Relaxed structures from a DFT study of C on Si's site in Si3N4 (P31c)

They can include metastable forms and reference structures, such as a clean host or a free molecule. Learned potentials proposed many of the starting structures, and made any amorphous part.

A periodic cell (CN48Si35, charge +1, net moment 1 μB), relaxed in HSE06 with forces of up to 0.15 eV/Å left:
84
Lattice="3.8763 -6.7139 5.6197 -7.7525 0 5.6197 -3.8763 -6.7139 -5.6197" pbc="T T T"
N -3.901 -6.686 -3.988
N -2.666 -8.833 -2.605
N -6.332 -6.703 -2.593
N -2.711 -4.561 -2.648
N -5.026 -9.353 -1.265
N -8.78 -6.409 -1.272
N -1.036 -6.351 -1.298
N -5.522 -4.43 -1.325
N -1.171 -2.613 -1.286
Si -3.542 -8.463 -1.185
Si -5.493 -6.172 -1.172
Si -2.584 -5.574 -1.215
N -3.849 -6.764 -1.15
N -1.811 -11.032 -1.033
Si -6.188 -9.606 0.008
Si -7.973 -7.266 0.006
Si -0.198 -7.181 -0.031
Si -5.21 -3.304 -0.009
Si -2.303 -2.897 -0.003
C -1.87 -10.295 0.133
N -2.533 -9.075 0.196
N -6.316 -6.757 0.213
N -2.684 -4.586 0.19
N -1.325 -10.787 1.332
Si 0.264 -11.694 1.55
N -5.542 -9.042 1.529
N -0.989 -7.057 1.514
N -8.786 -6.998 1.528
N -5.038 -4.143 1.521
N -1.684 -2.333 1.535
Si -2.492 -7.912 1.637
Si -10.319 -7.807 1.63
Si -5.482 -7.31 1.637
N -3.821 -6.789 1.602
Si -3.55 -5.056 1.618
Si -1.639 -0.604 1.65
N -3.889 -11.211 2.491
N -7.769 -4.459 2.491
N 0.013 -4.47 2.54
Si -4.106 -12.896 2.813
Si -2.34 -10.56 2.806
Si -5.225 -10.161 2.812
Si -0.217 -6.159 2.82
Si -7.963 -6.146 2.793
Si -6.182 -3.831 2.809
Si -1.356 -3.452 2.814
Si -9.128 -3.426 2.796
Si 1.57 -3.794 2.861
N -6.5 -11.318 3.02
N -2.635 -8.878 3.027
N -6.305 -6.659 3.006
N 1.459 -6.603 3.046
N -2.616 -4.632 3.005
N -6.547 -2.14 3.024
N -4.984 -9.358 4.339
N -1.026 -6.428 4.34
Si -6.427 -12.293 4.443
Si -3.536 -8.421 4.449
N -3.865 -6.725 4.439
Si -5.484 -6.115 4.439
Si -2.555 -5.601 4.446
N -5.555 -4.385 4.351
Si -7.443 -1.7 4.444
Si 2.247 -6.137 4.518
N -7.552 -8.758 5.051
N 0.002 -8.969 5.31
N -3.881 -2.241 5.336
Si -6.147 -9.576 5.603
Si -0.238 -7.292 5.625
Si -5.235 -3.271 5.65
N -6.566 -11.243 5.801
N -2.608 -8.844 5.83
N -6.312 -6.66 5.848
N -2.685 -4.579 5.827
N -6.512 -2.1 5.839
N 1.405 -6.763 5.855
N -5.582 -8.996 7.153
N -1.032 -7.032 7.154
N -5.031 -4.089 7.214
Si -2.558 -7.85 7.257
Si -5.498 -7.262 7.269
N -3.865 -6.718 7.26
Si -3.556 -5.019 7.262
N -3.877 -6.692 10.084

A periodic cell (CN48Si35, charge +1, net moment 1 μB), relaxed in DD-RSH-CAM with forces of up to 0.19 eV/Å left:
84
Lattice="3.8763 -6.7139 5.6197 -7.7525 0 5.6197 -3.8763 -6.7139 -5.6197" pbc="T T T"
N -3.901 -6.686 -3.994
N -2.701 -4.57 -2.655
N -2.679 -8.837 -2.613
N -6.329 -6.693 -2.6
N -5.03 -9.353 -1.265
N -8.78 -6.41 -1.27
N -1.034 -6.353 -1.294
N -5.525 -4.428 -1.325
N -1.171 -2.613 -1.282
Si -3.546 -8.465 -1.189
N -3.849 -6.764 -1.155
Si -5.493 -6.171 -1.176
Si -2.583 -5.577 -1.217
N -1.818 -11.035 -1.03
Si -6.189 -9.606 0.01
Si -7.972 -7.267 0.009
Si -0.192 -7.174 -0.024
Si -5.21 -3.302 -0.007
Si -2.305 -2.898 0
C -1.875 -10.298 0.133
N -2.533 -9.076 0.192
N -6.313 -6.766 0.207
N -2.694 -4.585 0.184
N -1.33 -10.787 1.331
Si 0.265 -11.696 1.545
N -5.543 -9.043 1.532
N -0.987 -7.054 1.516
N -8.784 -6.998 1.53
N -5.038 -4.141 1.522
N -1.684 -2.334 1.537
Si -2.49 -7.912 1.635
Si -10.318 -7.806 1.627
Si -5.481 -7.311 1.635
N -3.82 -6.79 1.598
Si -3.551 -5.057 1.616
Si -1.639 -0.605 1.648
N -3.891 -11.211 2.506
N -7.768 -4.46 2.507
N 0.012 -4.471 2.553
Si -4.106 -12.895 2.815
Si -2.344 -10.559 2.807
Si -5.225 -10.161 2.815
Si -0.216 -6.158 2.826
Si -7.962 -6.146 2.797
Si -6.183 -3.83 2.811
Si -1.357 -3.454 2.816
Si -9.125 -3.427 2.8
Si 1.566 -3.794 2.861
N -6.494 -11.324 3.015
N -2.645 -8.88 3.02
N -6.302 -6.651 3.002
N 1.461 -6.598 3.042
N -2.61 -4.64 2.998
N -6.558 -2.142 3.018
N -4.984 -9.355 4.34
N -1.025 -6.427 4.344
Si -6.428 -12.294 4.44
Si -3.537 -8.419 4.446
N -3.863 -6.723 4.435
Si -5.482 -6.113 4.438
Si -2.555 -5.601 4.445
N -5.554 -4.383 4.351
Si -7.443 -1.699 4.442
Si 2.245 -6.14 4.517
N -7.544 -8.753 5.069
N 0.002 -8.969 5.325
N -3.88 -2.24 5.35
Si -6.139 -9.579 5.607
Si -0.238 -7.293 5.629
Si -5.233 -3.269 5.651
N -6.572 -11.241 5.795
N -2.601 -8.835 5.823
N 1.408 -6.775 5.85
N -6.305 -6.663 5.844
N -2.695 -4.577 5.822
N -6.505 -2.092 5.832
N -5.576 -8.998 7.155
N -1.031 -7.032 7.156
N -5.032 -4.087 7.215
Si -2.558 -7.848 7.256
Si -5.496 -7.261 7.266
N -3.865 -6.716 7.258
Si -3.557 -5.019 7.26
N -3.879 -6.691 10.081
